* HfTi2Pt4Bi4 [I-42m]: HSE06 theoretical band gap 0.78 eV
* Sb6WO12 [R-3]: DSH theoretical band gap 4.32 eV
* CdHg2Zn2Te5 [R3m]: r²SCAN theoretical band gap 0.46 eV
* SrTeF6 [Fm-3m], on the lattice of CaTeF6: HSE06 theoretical band gap 5.66 eV
* TiNbAu [P4/nmm], at 8 GPa: r²SCAN theoretical band gap 0.00 eV
* chalcopyrite CdGeAs2 [I-42d]: HISS theoretical band gap 0.90 eV; vs measured: band gap = 0.53 eV
* Nb4Mo3Pt [Pmmm], +3% biaxial strain in the (001) plane: r2SCAN+SOC theoretical band gap 0.00 eV
* CdInGaTe2S2 [P1], on the lattice of ZnInGaTe2S2: PBE0 theoretical band gap 2.52 eV
* MgGePAs [R3m]: LDA theoretical band gap 0.00 eV
* Ca2AgIn [P4/mmm]: LAK theoretical band gap 0.00 eV
* γ-iron disilicide, -1% biaxial strain in the (111) plane: HSEsol theoretical band gap 0.00 eV; vs measured: unstrained FeSi2 (beta (orthorhombic), Cmce): band gap = 0.81 eV (single crystal, 4 K, optical transmission)
* B7N4P3 [I-4m2], at 3 GPa: HSE06 theoretical band gap 1.59 eV